* monoclinic CaB2N3H13 (space group No. 14): rVV10 formation energy -0.45 eV per atom
* triclinic AgPS4 (space group No. 2), neutral V(S) (site 2 of 4), 36-atom cell: HSE06+D3(BJ) (remark: doubtful: a hybrid seldom loses a moment, so this one has probably kept a false state from its start) calculated widest gap near the Fermi level 0.797 eV, net spin moment of the cell 0.000 μB, largest spin moment on one atom 0.175 μB
* orthorhombic BeHgZnS3 (space group No. 44): LDA calculated smallest direct gap 1.181 eV
* orthorhombic In2CrTeO8 (010) (space group No. 65), 10.3 Å film: PBEsol work function 6.10 eV
* La2AgSn2 (space group P4/mbm), (100) surface, 11.4 Å film: HSE06 density of states within about 0.2 eV of the Fermi level 0.575 states/eV per atom
* trigonal Ca3Al4Sn2 (space group No. 157), Mg(Sn), 1 in 6: r2SCAN lattice constant a 7.325 Å, lattice constant c 4.627 Å, mean distance from the doped site to its 9 nearest neighbours 3.112 Å, change in volume per atom 0.476 %
* rock-salt AlN, Zn(Al), 1 in 16: TPSS (remark: doubtful: it includes the strain energy of another functional's geometry) substitution energy 4.64 eV
* orthorhombic Rh8FeCo (space group No. 65): MACE-MPA-0 (machine-learned potential) shear modulus (Hill average) 129.1 GPa, Young's modulus (Hill average) 329.8 GPa, highest zone-centre vibration of the computed cell 224.5 cm⁻¹, energy of mixing from Rh4Co and Rh4Fe in the I4/mmm structure -6.795 meV/atom, Poisson's ratio (Hill average) 0.278, longitudinal speed of sound in a polycrystal 6.088 km/s
* orthorhombic Fe7Co (110) (space group No. 69), 5.9 Å film: PBEsol (remark: doubtful) density of states within about 0.2 eV of the Fermi level 1.471 states/eV per atom, spin polarisation near the Fermi level 8.05 %, largest spin moment on one atom 2.037 μB
* tetragonal VPd6Sb (space group No. 123), neutral C(i), 32-atom cell, from the pure elements: PET-OMat-S (machine-learned potential) formation energy 2.21 eV
* hexagonal BaMoO3 (space group No. 194), neutral Mo(i), 40-atom cell, from the pure elements: PBEsol formation energy 5.54 eV
* NbAu2 (space group I4/mmm): r2SCAN+SOC calculated band gap 0.00 eV
* orthorhombic NaLaHf2O6 (space group No. 44), Sb(Hf), 1 in 8: r2SCAN+D3(BJ)-ATM (remark: doubtful: the moment doesn't fit the electron count, so bands are partly filled on this k-mesh) calculated widest gap near the Fermi level 2.781 eV, calculated gap between filled and empty levels 0.000 eV
* rhombohedral VGaO2 (11-20) (space group No. 166), 6.9 Å film: PBEsol surface energy 1.24 J/m²
* tetragonal Mg3ZrIr4 (space group No. 123), neutral Zr(Mg) (site 1 of 3), 32-atom cell, from the pure elements: r2SCAN+SOC (remark: doubtful: it includes the strain energy of another functional's geometry) formation energy -2.00 eV
* orthorhombic Ga5AlSb6 (space group No. 25), neutral H(i), 24-atom cell, from the pure elements: LDA formation energy 1.18 eV
* tetragonal Nb4CrN5 (space group No. 87): HSE12s calculated band gap 0.00 eV
* orthorhombic ZrW2O8 (space group No. 31), Se(O) (site 4 of 6), 1 in 32: HSE06 calculated widest gap near the Fermi level 3.291 eV, calculated gap between filled and empty levels 3.291 eV; vs measured: undoped ZrW2O8 (P213): band gap = 4.0 eV
* CaH2ZnSiO5 (space group Cc), neutral H vacancy (site 2 of 2), 40-atom cell, from the pure elements: MACE-MPA-0 (machine-learned potential) formation energy 2.33 eV
* orthorhombic Ti2PtAl3 (space group No. 65), neutral V(Pt), 36-atom cell: AM05 density of states within about 0.4 eV of the Fermi level 0.701 states/eV per atom
* orthorhombic SrMg5Zn2 (space group No. 71), neutral V(Mg) (10-fold site), 24-atom cell, from the pure elements: AM05 (remark: doubtful: it includes the strain energy of another functional's geometry) formation energy 1.07 eV
* BeZnSi2As4 (space group C2): r2SCAN lattice constant a 7.736 Å, lattice constant b 10.80 Å, lattice constant c 12.24 Å, density 4.417 g/cm³, mean distance to the nearest neighbour 2.324 Å, β of the conventional cell 108.4 °
* monoclinic Fe3Pt2Ni5 (space group No. 10): MACE-MPA-0 (machine-learned potential) formation energy -0.07 eV per atom
* Pt2CuAl3 (space group P-4m2), Cd substituting for Al (next to 4 Pt), 1 in 12: MACE-MPA-0 (machine-learned potential) substitution energy 1.32 eV